First-principles data

With r²SCAN, we obtain for a sheet of PtSSe in C2/m, No. 12 (1L) a CBM depth below vacuum of 4.47 eV.
With HSE, we obtain for a silicon atom occupying a phosphorus lattice site (next to 1 Al and 3 Ga) in Ga2AlBP4 in P3m1, No. 156 (on 1 of 16 sublattice sites) (remark: doubtful: the k-mesh, or the interpolation on it, may be too coarse) a calculated largest gap near EF of 0.784 eV.
Calculations on HfTi2SiO8 in Cmm2 with HSE yield a calculated largest gap near EF of 3.410 eV and a calculated energy gap between occupied and unoccupied states of 3.410 eV.
Calculations on a germanium atom occupying a silicon lattice site (site 3 of 3) in NbSi7C8 in P-4m2, No. 115 (on 1 of 14 sublattice sites) with N12 yield a density of states N(E) averaged over approximately EF ± 0.4 eV of 0.262 states/eV per atom.
Calculations on the (11-20) surface of CaLaNi4Ge2 in P-6m2 (10.2 Å film) with r²SCAN+rVV10 (remark: doubtful: it includes the strain energy of another functional's geometry) yield a specific surface energy of 1.59 J m-2.
Calculations on the (010) surface of La3Pd2Sn4 in C2/m (9.4 Å film) with r²SCAN yield a specific surface energy of 0.98 J m-2.
With HSE, we obtain for a (100)-oriented La2Rh2In3 surface in C2/m, No. 12 (4.7 Å slab) a density of states N(E) averaged over approximately EF ± 0.2 eV of 0.546 states/eV per atom.
Calculations on a (10-10)-oriented La3RhAl3Sn2 surface in P-62m, No. 189 (6.4 Å slab) with PBEsol+DMFT yield a largest persistent d-electron local moment in the paramagnet of 0.038 μB, a largest equal-time local magnetic moment of any d shell of 1.198 μB and a quasi-particle mass in units of the bare band mass of 1.007.
With DD-r²SCANH, we obtain for Ag2ZnSiTe4 in I-42m, No. 121 a calculated largest gap near EF of 0.989 eV and a calculated energy gap between occupied and unoccupied states of 0.989 eV.
With GGA-PBEsol, we obtain for a (010)-oriented Ag2HgGeS3Te surface in Cm, No. 8 (12.0 Å slab) an ionisation energy of 5.65 eV.
With DFT-LDA, we obtain for a sheet of 2H-cadmium(II) iodide (4L) a calculated band gap Eg of 2.17 eV. Measurements on CdI2 (P-3m1) find a band gap of 3.48 eV (an indirect gap, at 77 K, by optical absorption, on a single crystal).
With MACE-MPA-0 (machine-learned potential), we obtain for B substituting for N (site 1 of 2) in YHf2N3 in C2/m (1 in 15) a substitutional energy of 2.49 eV.